Computed values

formula; symmetry; method; remark; longitudinal sound velocity vl (polycrystalline) [km/s]; transverse elastic wave velocity in the polycrystal [km/s]; Debye temperature ΘD from the average sound velocity [K]; experiment
orthorhombic WTi2VO8; Cmmm, No. 65; PBEsol; not the ground state; 7.741; 4.135; 628.1; -
cubic HfCoNiIn; F-43m, No. 216; PET-OMat-S (machine-learned potential); -; 4.479; 2.305; 308.9; -
orthorhombic Ta5VRhNi; Pmm2, No. 25; PBEsol; -; 4.992; 2.663; 353.1; -
cubic Ca3SbBr3; Pm-3m, No. 221; SevenNet-0 (machine-learned potential); -; 3.918; 2.018; 209.3; -
monoclinic W6Si3CN2; P2, No. 3; PBEsol; -; 5.464; 2.648; 379.1; -
monoclinic Nb2WSi3Ge3; C2, No. 5; HSE06; -; 6.819; 4.218; 563.9; -
cubic ordered Ni3Si0.5Ge0.5; Fm-3m, No. 225; PBEsol; -; 6.490; 3.496; 527.9; -
cubic NH4At; P-43m, No. 215; PET-MAD-S 1.6 (machine-learned potential); -; 2.040; 0.999; 136.5; -
Sn2GeTe3Se; Cm; PBEsol; -; 2.955; 1.531; 165.7; -
cubic AgInBi; F-43m, No. 216; PET-OMAD-S (machine-learned potential); -; 2.533; 0.492; 56.58; -
cubic NaNbRhIn; F-43m, No. 216; HSE06; -; 5.052; 2.609; 339.1; -
monoclinic VAu5; P2/m, No. 10; PBEsol; -; 3.513; 1.432; 189.1; -
Sr3AlO; Pm-3m; MACE-MPA-0 (machine-learned potential); -; 4.607; 2.817; 306.1; -
monoclinic CsNa2TaSe3S; Cm, No. 8; PBEsol; -; 2.400; 1.208; 128.3; -
triclinic In3GaAl2N3AsP2; P1, No. 1; PET-OMat-S (machine-learned potential); -; 5.218; 2.728; 344.9; -
monoclinic LiMgLa2Au4Zn4; C2/m, No. 12; PBEsol; -; 3.079; 1.387; 173.1; -
Sc4As3Se; Pm-3m; MACE-MPA-0 (machine-learned potential); -; 5.787; 3.506; 421.5; -
cubic ordered Mg0.25Cd0.75Se; P-43m, No. 215; MACE-MPA-0+D3(BJ) (machine-learned potential); -; 3.528; 1.595; 176.0; -
TiAuAl; F-43m; PET-OMAD-S (machine-learned potential); -; 5.189; 2.817; 354.4; -
cubic RuCo2Al; Fm-3m, No. 225; PET-OMat-S (machine-learned potential); -; 5.663; 2.643; 382.2; -
rock-salt YSb; Fm-3m; PET-OMat-S (machine-learned potential); -; 4.164; 2.309; 246.8; -
cubic CuAuSn; F-43m, No. 216; PET-MAD-S 1.6 (machine-learned potential); -; 3.259; 1.266; 159.9; -
BaAgSi; P213; PET-MAD-S 1.6 (machine-learned potential); -; 3.656; 1.855; 204.9; -
cubic perovskite BaZrO3; -; HSE06; -; 6.947; 4.041; 544.5; Debye temperature 544 K (from elastic constants, ultrasonic pulse echo)
cubic ScMnRh2; Fm-3m, No. 225; SevenNet-l3i5 (machine-learned potential); -; 4.913; 2.144; 289.0; -
orthorhombic IrNi5; Amm2, No. 38; PBEsol; -; 5.512; 2.740; 409.5; -
monoclinic Co2Cu2In2BiSb; Pm, No. 6; PBEsol; -; 4.126; 2.098; 273.1; -
Al3GaN3P; Pm; SevenNet-l3i5 (machine-learned potential); -; 7.899; 4.222; 600.8; -
Fe3Al2B2; Cmmm; r2SCAN; -; 7.102; 4.020; 623.9; -
Sr2LaYO8; Cm; PBEsol; -; 4.744; 2.266; 307.1; -
monoclinic Li2B2SeS3; C2, No. 5; PBEsol; -; 6.311; 3.484; 467.1; -
monoclinic AlIn3AsSb3; Cm, No. 8; MACE-MPA-0 (machine-learned potential); -; 3.708; 1.933; 201.3; -